DFT results

Crystal	Space group	Case	Method	Remark	Result	expt.
green phase BaCuO5Tm2	-	-	r2SCAN+D4	4f moments left out	spin magnetic moment of Cu 0.63 μB	-
monoclinic CuO	C2/c, No. 15	-	BLYP	-	spin magnetic moment of Cu 0.00 μB	ordered moment 0.6 μB (for Cu, approximate)
tetragonal Ba2Cl2Cu3O4	I4/mmm, No. 139	-	DFT (PBEsol)	-	spin magnetic moment of Cu 0.40 μB	ordered moment 0.58 μB (for Cu, 5 K, neutron powder diffraction)
trigonal Cl2Cu3H6MgO6	P-3m1, No. 164	-	r2SCANh	-	spin magnetic moment of Cu 0.74 μB	-
inverse spinel CuFe2O4	Imma, No. 74	-	HSE06 hybrid DFT	-	spin magnetic moment of Cu 0.73 μB; spin magnetic moment of Fe 3.99 μB	-
tolbachite (Cl2Cu)	-	-	r2SCAN0	-	spin magnetic moment of Cu 0.70 μB	ordered moment 0.5 μB (for Cu, at 2 K, by neutron diffraction, on a powder)
Sr2CuO2Br2	I4/mmm	-	r2SCAN+D3	-	spin magnetic moment of Cu 0.50 μB	-
orthorhombic Ba2Cu3O7Y	Pmmm, No. 47	-	revPBE	-	spin magnetic moment of Cu 0.00 μB	-
triclinic CuO4W	P-1, No. 2	-	revTPSS	-	spin magnetic moment of Cu 0.62 μB	ordered moment 0.67 μB (for Cu)
orthorhombic CuGeO3	Pmma	-	B3LYP	-	spin magnetic moment of Cu 0.73 μB	-
spinel CuS4V2	-	-	r2SCAN+rVV10	-	spin magnetic moment of Cu 0.12 μB; spin magnetic moment of V 1.46 μB	-
monoclinic Ba2CuO6Te	C2/m, No. 12	-	r2SCAN+D3	-	spin magnetic moment of Cu 0.65 μB	-
monoclinic Cu2O5S	C2/m, No. 12	-	revPBE+D3	-	spin magnetic moment of Cu 0.52 μB	ordered moment 0.86 μB (monoclinic dolerophanite, for Cu, 1.5 K, neutron powder diffraction)
green phase BaCuDy2O5	-	-	r2SCAN0	4f moments left out	spin magnetic moment of Cu 0.75 μB	-
distorted inverse spinel CuLiO4V	-	-	r2SCANh	-	spin magnetic moment of Cu 0.73 μB	ordered moment 0.31 μB (orthorhombically distorted inverse spinel, single crystal, for Cu, elastic neutron diffraction)
tetragonal Cl2CuO2Sr2	I4/mmm, No. 139	-	r2SCANh	-	spin magnetic moment of Cu 0.62 μB	ordered moment 0.34 μB (K2NiF4 type, single crystal, for Cu, 10 K, neutron diffraction)
monoclinic CaCuO7P2	P21/c, No. 14	-	r2SCAN0	-	spin magnetic moment of Cu 0.82 μB	-
trippkeite (As2CuO4)	-	-	r2SCAN+rVV10	-	spin magnetic moment of Cu 0.70 μB	-
Er-211 (BaCuEr2O5)	-	-	PBE+D3	4f moments left out	spin magnetic moment of Cu 0.54 μB	-
copper metaborate B2CuO4	-	-	HSE06+D3	-	spin magnetic moment of Cu 0.76 μB	-
CuSO4·5H2O	P-1	on the r2SCAN+rVV10 structure	PBEsol with its own U and V	-	spin magnetic moment of Cu 0.80 μB	-
dioptase (CuSiO3·H2O)	-	-	DFT (PBEsol)	-	spin magnetic moment of Cu 0.57 μB	-
CuCd(SeO3)2	P21/c	-	DFT (PBEsol)	-	spin magnetic moment of Cu 0.59 μB	-
orthorhombic Ba2Cu4O8Y	Cmmm, No. 65	-	rev-vdW-DF2	-	spin magnetic moment of Cu 0.00 μB	-
monoclinic CuHgO6Se2	P21/c, No. 14	-	vdW-DF3-opt2	-	spin magnetic moment of Cu 0.58 μB	-
chalcocyanite (CuO4S)	-	-	B3LYP	-	spin magnetic moment of Cu 0.77 μB	ordered moment 0.8 μB (CuO4S type, for Cu, neutron diffraction)
Cs2CuCl4	Pnma	-	r2SCAN0	-	spin magnetic moment of Cu 0.74 μB	-
BaCuB2O5	C2	-	HSEsol	-	spin magnetic moment of Cu 0.74 μB	-
orthorhombic Ca2CuO3	Immm, No. 71	-	r2SCAN meta-GGA	-	spin magnetic moment of Cu 0.48 μB	ordered moment 0.09 μB (quasi one-dimensional corner-sharing Cu-O chain structure, single crystal, for Cu, zero-field muon spin relaxation)